DFT results

crystal, symmetry, system, theory, V/N [Å³/atom], measured
Ti₃Ni₃Al₂ intermetallic, Pm, "ε_[001] = -2%, uniaxial", PET-OMat-S (machine-learned potential), 14, -
titanium mercury nitride (Ti₂HgN₂), P4mm, -, DFT (LDA), 15, -
Ga₂Al₂N₃As, Cm, "ε_[001] = +0.75%, uniaxial", DFT-PBE, 14, -
tantalum molybdenum selenide (TaMoSe₄), P6̄m2, (0001) in-plane biaxial strain of +3%, PBE+D3(BJ), 21, -
TaW2Mo3N6, P3m1, +0.75% biaxial strain in the (11-20) plane, PET-OMAD-S (machine-learned potential), 12, -
TlAuSnF6, P3m1, -, SevenNet-0 (machine-learned potential), 17, -
InS, R3m, -, SevenNet-l3i5+D3(BJ) (machine-learned potential), 27, InS (Pnnm): volume 23.29 Å³/atom (diffraction)
yttrium indium gallium nitride (Y₆InGaN₈), C2/m, -, DFT (LDA), 13, -